Calculated properties

Calculations on the titanium vanadium oxide TiV<sub>2</sub>O<sub>6</sub> (space group P4<sub>2</sub>/mnm, tetragonal) with HSE06 yield a calculated E<sub>g</sub> of 2.14 eV.

With r2SCAN+rVV10, we obtain for the (31-1) surface of Bi2O2(SO4) (space group C2/c) a surface formation energy of 0.66 J m-2.

With r2SCAN, we obtain for SiBCNH<sub>3</sub>Cl<sub>5</sub>(011) (space group P2<sub>1</sub>/m, monoclinic) an ionization energy of 7.46 eV.

Calculations on the lithium aluminum titanium oxide LiAlTiO<sub>4</sub> (space group Imma, orthorhombic) with r2SCAN yield a heat of formation of -3.09 eV/atom.

With HSE06 with spin-orbit coupling, we obtain for the copper indium telluride CuInTe<sub>2</sub> (space group I-42d, tetragonal) a ΔE<sub>g</sub> (smallest vertical gap minus band gap, HSE06 with SOC) of 0.00 eV and a SOC-induced band gap narrowing (HSE06) of 0.25 eV.

Calculations on corundum-type Ti2O3 (space group R-3c) with r2SCAN yield a net spin moment of 0.00 Bohr magnetons per atom.

Calculations on zircon-type HoCrO<sub>4</sub> with r2SCAN+U yield a cell volume per atom of 12.9 Å3/atom. Measurements on it find a volume of 13.21 Å³/atom (diffraction).

With r2SCAN, we obtain for HfMn<sub>4</sub>Ni<sub>15</sub> intermetallic (space group P4/mmm, tetragonal) a cell volume per atom of 11.5 Å3/atom.

Calculations on C14 TiZn<sub>2</sub>(11-20) with r2SCAN yield a surface formation energy of 1.78 J m-2.

With r2SCAN+rVV10, we obtain for the (310) facet of bismuth oxide Bi<sub>3</sub>O<sub>5</sub> (space group C2/m, monoclinic) a surface formation energy of 0.57 J m-2.

With a photovoltaic cell's simulation (drift-diffusion, with HSE06's gap and AMSET on r2SCAN's bands), we obtain for the barium tin sulfide BaSnS<sub>3</sub> (space group Pnma, orthorhombic) a power conversion efficiency (PCE) under sunlight of 8.55 %, a FF (solar illumination) of 78 %, a short-circuit current per unit incident power under solar illumination of 116 mA/W and an open-circuit voltage (V<sub>OC</sub>) in sunlight of 0.94 V.

With DD-r2SCANH with spin-orbit coupling, we obtain for CuCdGaS3 (space group Cm) an energy by which the lowest direct gap exceeds the band gap with the DD-r2SCANH functional of 0.00 eV.

Calculations on TiGaAl intermetallic (space group I4<sub>1</sub>/amd, tetragonal) with r2SCAN yield a ρ of 5.14 g cm⁻³, a decomposition energy (negative if stable) of -4 meV/atom, a cohesive energy of the solid of 4.19 eV/atom and a density of states at the Fermi energy of 0.33 per eV per atom.

With r2SCAN, we obtain for the (112) facet of titanium manganese boride TiMn<sub>2</sub>B<sub>4</sub> (space group Immm, orthorhombic) a surface formation energy of 2.70 J m-2.

Calculations on Mn<sub>4</sub>Fe<sub>2</sub>Ga<sub>3</sub> intermetallic (space group C2/m, monoclinic) with r2SCAN yield a net spin moment of 0.64 Bohr magnetons per atom.

Calculations on La2ZnPtO6 (space group P21/c) with the RPA on the bulk modulus (on r2SCAN's orbitals) yield a random phase approximation (RPA) bulk modulus B of 166.8 GPa.

With r2SCAN, we obtain for L12 CrPt3 (space group Pm-3m) a heat of formation of -0.34 eV/atom.

With r2SCAN, we obtain for the magnesium cadmium oxide Mg<sub>4</sub>CdO<sub>5</sub> (space group C2/m, monoclinic) a K<sub>0</sub> of 159 GPa.

With r2SCAN, we obtain for RhBO<sub>3</sub> (space group R-3c, rhombohedral) a net spin moment of 0.00 Bohr magnetons per atom.

With r2SCAN, we obtain for the (112) facet of MnBe<sub>3</sub> intermetallic (space group P4/mmm, tetragonal) a work function φ of 4.61 eV.

With AFQMC on cohesion (with the RPA's size correction), we obtain for AgCd2InSe4 (space group I-42m) an E<sub>coh</sub> (AFQMC) of 2.91 eV/atom and a fraction of the cohesive energy due to electron correlation of 43 %.

Calculations on the (102) facet of zirconium tin telluride ZrSnTe<sub>4</sub> (space group P2/m, monoclinic) with r2SCAN yield a surface formation energy of 0.02 J m-2.

Calculations on KCo2Se3 (space group P21/m) with r2SCANh yield a net spin moment of 0.00 Bohr magnetons per atom.

Calculations on AgZn2GaS4 (space group I-4) with HSE06 yield a calculated E<sub>g</sub> of 2.49 eV.